Computed values

compound, symmetry, system, experiment, method, remark, workfunction [eV]
HfTaS2Te2, -, nanosheet, -, DFT (PBE), -, 4.6
NiTi2, -, "(111)-oriented film, about 10 Å thick, with W for the outermost Ti", -, WC, -, 4.8
1T-VTe2, -, "nanosheet, 4 layers", "VTe2 (P-3m1): work function = 4.7 eV (film, 1 layer, (001) face, 300 K, synchrotron photoemission)", r²SCAN+rVV10, -, 5.1
AuAg3, R-3m, "(11-20) surface, 4.3 Å film", -, DFT-LDA, -, 4.7
RuCoAl2(001) surface, "P21, #4", 9.3 Å film, -, DFT-LDA, -, 4.8
TaNb2N3, R32, "(10-10) surface, 7.3 Å film", -, rev-vdW-DF2, -, 4.3
WMo2CrN4(11-20) surface, "P-3m1, #164", 4.2 Å film, -, r2SCAN meta-GGA, doubtful, 4.1
L11 PtPd(11-20) surface, -, 7.0 Å film, -, DFT-LDA, -, 5.1
InAlNSb(11-20) surface, "R3m, #160", 5.9 Å film, -, DFT (PBE), doubtful, 4.7
Fe2CoPd(110) surface, "P4/mmm, #123", 3.9 Å film, -, DFT (PBE), -, 4.6
SrSi2, P4332, "(001) surface, 8.1 Å film", -, HSE06 hybrid DFT, doubtful, 3.5
SrSnP, -, "(100)-oriented film, about 9 Å thick (on the ordered crystal's own axes)", -, DFT (PBE), -, 3.3
CoP, Pnma, "(100) surface, 5.0 Å film", -, DFT-LDA, -, 5.4
W2Co2BP(010) surface, "Pmn21, #31", 5.8 Å film, -, DFT (PBEsol), -, 5.0
WRuO4(100) surface, "Cmmm, #65", 3.4 Å film, -, DFT (PBE), -, 5.9
B20 RuGe(001) surface, -, 9.8 Å film, -, TPSS, -, 4.5